Calculated properties

SiGe$_5$N$_8$ (R$\bar{3}$m, rhombohedral)
functional: PBEsol
calculated bandgap energy: 2.13 eV

BaSrMn$_2$O$_6$ (P6$_3$/mmc, hexagonal)
functional: r2SCANh
remark: not the ground state
calculated bandgap energy: 2.00 eV

CaSnTa$_2$O$_7$ (Imma, orthorhombic)
functional: LDA
calculated bandgap energy: 1.01 eV

Sb$_2$Se$_2$Te (R$\bar{3}$m, rhombohedral), sheet, 3 monolayers
functional: PBE+D3
calculated bandgap energy: 0.34 eV

Mo$_3$S$_4$Te$_2$ (Cm, monoclinic)
functional: PBE+D3(BJ)
calculated bandgap energy: 0.55 eV

Ga$_5$As$_4$Sb(010) slab (Cm, monoclinic), 8.1 Å thick
functional: PBE
calculated bandgap energy: 0.98 eV

zincblende AlAs (F$\bar{4}$3m, cubic)
functional: PBE+D4
calculated bandgap energy: 1.50 eV
experiment: band gap 2.13 eV (indirect)

NiNbO$_4$(001) slab (P2/c, monoclinic), 5.0 Å thick
functional: r²SCAN
calculated bandgap energy: 0.57 eV

Rb$_2$SiBrI$_5$(100) slab (I4mm, tetragonal), 7.9 Å thick
functional: r²SCAN
calculated bandgap energy: 1.06 eV

ordered Rb$_{0.5}$K$_{1.5}$SeBr$_3$Cl$_3$ (No. 160)
functional: r2SCAN+rVV10
calculated bandgap energy: 2.18 eV

Sc2AlN3 (C2/m)
functional: PBE
calculated bandgap energy: 0.53 eV

TaMoO4 (P21/c), (001) surface, 7.4 Å film
functional: PBE
calculated bandgap energy: 0.00 eV

HfZrNbN$_3$(11$\bar{2}$0) slab (P3m1, trigonal), 9.5 Å thick
functional: PBEsol
calculated bandgap energy: 0.00 eV

InGaN$_2$(11$\bar{2}$0) slab (P3m1, trigonal), 6.7 Å thick
functional: HSE06@PBE
calculated bandgap energy: 1.78 eV
experiment: In0.5Ga0.5N (alloy, wurtzite, P63mc): band gap 1.75 eV (film, 295 K, optical absorption)

PbGeAs$_2$ (Cm, monoclinic), sheet, 2 monolayers
functional: HSEsol
calculated bandgap energy: 0.50 eV

WMoS$_2$Se$_2$ (Cm, monoclinic)
functional: HSE06@PBE
calculated bandgap energy: 1.32 eV
experiment: WMoS2Se2 (alloy, P63/mmc): optical gap 1.74 eV (nanostructure, UV-Vis absorbance)